First-principles data

Al (aluminum), +1% biaxial strain in the (110) plane, other dimensions held | GGA-PBEsol | electronic DOS in a window of about ±0.2 eV centered on the Fermi energy 0.411 states/eV per atom | average Fermi velocity 14.38 10⁵ m/s | direction-averaged Drude plasma frequency 12.40 eV | directionally averaged resistivity–mean free path product 5.072 10⁻¹⁶ Ω m² | E_strained − E_unstrained 1.723 meV per atom | mean biaxial stress (tension positive) 1.724 GPa [lab value: unstrained Al (Fm-3m): plasma energy = 12.5 eV (Drude fit to optical data), product of resistivity and mean free path = 7.6 10⁻¹⁶ Ω m² (single crystal, by Fuchs' model, residual resistivity against thickness)]
B2 ruthenium aluminide in Pm-3m, no. 221 | GGA-PBE | electronic DOS in a window of about ±0.2 eV centered on the Fermi energy 0.781 states/eV per atom | average Fermi velocity 5.634 10⁵ m/s | direction-averaged Drude plasma frequency 7.856 eV | directionally averaged resistivity–mean free path product 5.536 10⁻¹⁶ Ω m²
TiN (titanium nitride), at 1.5 GPa | RPBE | electronic DOS in a window of about ±0.2 eV centered on the Fermi energy 0.441 states/eV per atom | average Fermi velocity 6.794 10⁵ m/s | direction-averaged Drude plasma frequency 7.530 eV | directionally averaged resistivity–mean free path product 6.120 10⁻¹⁶ Ω m² [lab value: TiN (Fm-3m) at ambient pressure: plasma energy = 7 eV]
cubic LaB6 (lanthanum hexaboride) in Pm-3m, no. 221 | GGA-PBEsol | electronic DOS in a window of about ±0.2 eV centered on the Fermi energy 0.130 states/eV per atom